GGA-PBEsol gives AlInCd<sub>3</sub>O<sub>6</sub> (R3m, #160) a cell volume per atom of 14 Å³ per atom.

PET-MAD-S 1.6 (machine-learned potential) gives silver pyrovanadate (Ag<sub>4</sub>V<sub>2</sub>O<sub>7</sub>) (P-3m1, #164) a cell volume per atom of 15 Å³ per atom.

GGA-PBEsol gives manganese(II) titanate-II a cell volume per atom of 10 Å³ per atom. In experiments on MnTiO3 (R-3), the volume is 10.89 Å³/atom (diffraction).

PET-OMAD-S (machine-learned potential) predicts that SnGeSi (Imm2, #44) (uniaxial [100] strain of +2%) has a cell volume per atom of 26 Å³ per atom.

GGA-PBE gives half-Heusler yttrium palladium bismuthide a cell volume per atom of 25 Å³ per atom.

SevenNet-l3i5 (machine-learned potential) gives AlTiGd<sub>2</sub>O<sub>6</sub> (P4/mmm, #123) a cell volume per atom of 11 Å³ per atom.

GGA-PBE gives Cd<sub>2</sub>BaP<sub>2</sub> (P-3m1, #164) a cell volume per atom of 26 Å³ per atom.

GGA-PBE gives B2 GaRu (Pm-3m, #221) a cell volume per atom of 14 Å³ per atom. Measurements on GaRu (Pm-3m) find a volume of 13.64 Å³/atom (diffraction).

rev-vdW-DF2 predicts that indium monoselenide (InSe) (I4/mcm, #140) has a cell volume per atom of 28 Å³ per atom.

DFT-LDA gives Zn<sub>6</sub>As<sub>3</sub>P (R-3m, #166) a cell volume per atom of 19 Å³ per atom.

GGA-PBE gives ZrSc<sub>2</sub>SrO<sub>6</sub> (R32, #155) a cell volume per atom of 13 Å³ per atom.

PET-MAD-S 1.6 (machine-learned potential) predicts that Ga2InP2As (Imm2) (-2.4% uniaxial strain along [100]) has a cell volume per atom of 22 Å³ per atom.